| compound | symmetry | system | method | remark | result | measured |
|---|---|---|---|---|---|---|
| orthorhombic GaB3N2P2 | Pmm2 | pressurized to 4 GPa | GLLB-SC | - | harmonic mean of the directional hole effective masses 0.400 m0 | - |
| orthorhombic Sr2OI2 | Cmmm | - | GGA-PBEsol | doubtful | harmonic mean of the directional hole effective masses 0.518 m0 | - |
| trigonal PbCdSSe | P3m1 | under uniaxial strain of -1% in the [11-20] direction | r²SCAN | - | harmonic mean of the directional hole effective masses 0.526 m0; strain-induced change in total energy 0.505 meV per atom; applied uniaxial stress (σ > 0 for tension) -0.586 GPa | - |
| orthorhombic MgZnH3F | Amm2 | - | GGA-PBE | - | harmonic mean of the directional hole effective masses 0.657 m0 | - |
| monoclinic SiGe5N8 | Pm | +1.5% (001) biaxial strain | PBEsol+D3(BJ) | - | harmonic mean of the directional hole effective masses 1.295 m0 | - |
| orthorhombic Na2MnCl4 | Pbam | under uniaxial strain of -1.5% in the [001] direction | GGA-PBE | doubtful | harmonic mean of the directional hole effective masses 2.936 m0 | - |
| trigonal In3Ga2AlN6 | P3m1 | strained +4.5% in shear between [11-20] and [1-100] | GGA-PBE | - | harmonic mean of the directional hole effective masses 0.248 m0 | - |
| monoclinic GeSi3O8 | P2/m | - | GGA-PBEsol | - | harmonic mean of the directional hole effective masses 1.259 m0 | - |
| tetragonal scandium phosphate | I-4 | - | r²SCAN | doubtful | harmonic mean of the directional hole effective masses 2.061 m0 | - |
| rhombohedral ScBi2SbSe6 | R3m | - | PBE+D3(BJ) | - | harmonic mean of the directional hole effective masses 0.282 m0 | - |
| 2H-tungsten diselenide | P63/mmc | - | vdW-DF-C09 | - | harmonic mean of the directional hole effective masses 0.843 m0 | WSe2 (single layer, P63/mmc): hole mass 0.54 m_e (monolayer, film, ARPES) |
| orthorhombic lead zirconate | Amm2 | under uniaxial strain of -1.6% in the [100] direction | GGA-PBE | - | harmonic mean of the directional hole effective masses 0.589 m0; strain-induced change in total energy 2.224 meV per atom; applied uniaxial stress (σ > 0 for tension) -2.904 GPa | - |
| orthorhombic SnSi2Ge3 | Imm2 | -1.2% (001) biaxial strain | GGA-PBE | doubtful: the gap is so narrow that the bands may be inverted | harmonic mean of the directional hole effective masses 0.059 m0 | - |
| orthorhombic Mo3WS8 | Imm2 | - | rev-vdW-DF2 | doubtful: two programs disagree under rev-vdW-DF2 | harmonic mean of the directional hole effective masses 0.756 m0 | - |
| cubic aluminum antimonide | - | - | LDA (VWN) | - | harmonic mean of the directional hole effective masses 0.150 m0 | hole mass 0.4 m_e (mean value) |
| monoclinic Ga2Al2P3As | Cm | - | GGA-PBE | - | harmonic mean of the directional hole effective masses 0.293 m0 | - |
| monoclinic LaYNb2O8 | C2 | - | GGA-PBE | doubtful | harmonic mean of the directional hole effective masses 1.808 m0 | - |
| AlPN2 | - | sheet, -0.8% biaxial strain in its plane | PBE+D4 | doubtful | harmonic mean of the directional hole effective masses 1.449 m0 | - |
| monoclinic Na4FeO3 | Cc | uniaxial [001] strain of +2%, laterally clamped | r²SCAN | doubtful | harmonic mean of the directional hole effective masses 2.801 m0 | - |
| trigonal GeSi5C6 | P3m1 | - | GLLB-SC | - | harmonic mean of the directional hole effective masses 0.555 m0 | - |
| trigonal HfGeSi2O8 | P3m1 | pressurized to 4.5 GPa | GGA-PBE | - | harmonic mean of the directional hole effective masses 1.734 m0 | - |
| monoclinic HfGe2SiO8 | P2 | - | SCAN | doubtful | harmonic mean of the directional hole effective masses 1.615 m0 | - |
| BaAl2HfO6 | Imm2 | - | GGA-PBE | - | harmonic mean of the directional hole effective masses 1.185 m0 | - |
| rhombohedral Cd2TiSnO6 | R3 | +2% (0001) biaxial strain | GLLB-SC | doubtful | harmonic mean of the directional hole effective masses 1.733 m0 | - |
| h-boron nitride | - | under uniaxial strain of -1.6% in the [1-100] direction | non-SCC DFTB+LJ (tight binding) | doubtful | harmonic mean of the directional hole effective masses 0.928 m0 | - |
| orthorhombic BaPbTi2O6 | Pmm2 | - | MS2 | doubtful | harmonic mean of the directional hole effective masses 0.885 m0 | - |
| cubic LiLu4GaS8 | F-43m | - | GGA-PBEsol | - | harmonic mean of the directional hole effective masses 0.460 m0 | - |
| tetragonal calcium zirconate | P4mm | - | LDA | - | harmonic mean of the directional hole effective masses 1.587 m0 | - |
| rhombohedral Li2NbPO6 | R3 | - | r²SCAN | doubtful | harmonic mean of the directional hole effective masses 3.140 m0 | - |
| trigonal InGaAlP3 | P3m1 | strained +2.4% in shear between [1-100] and [0001] | LDA | - | harmonic mean of the directional hole effective masses 0.246 m0; strain-induced change in total energy 1.510 meV per atom; shear stress τ 0.943 GPa | - |
| α-Sr3P2O8 | - | under uniaxial strain of -1% in the [11-20] direction | LAK | - | harmonic mean of the directional hole effective masses 2.136 m0; strain-induced change in total energy 0.647 meV per atom; applied uniaxial stress (σ > 0 for tension) -1.300 GPa | - |
| tetragonal Mg2ZrTiO6 | P4mm | - | GGA-PBE | doubtful | harmonic mean of the directional hole effective masses 1.986 m0 | - |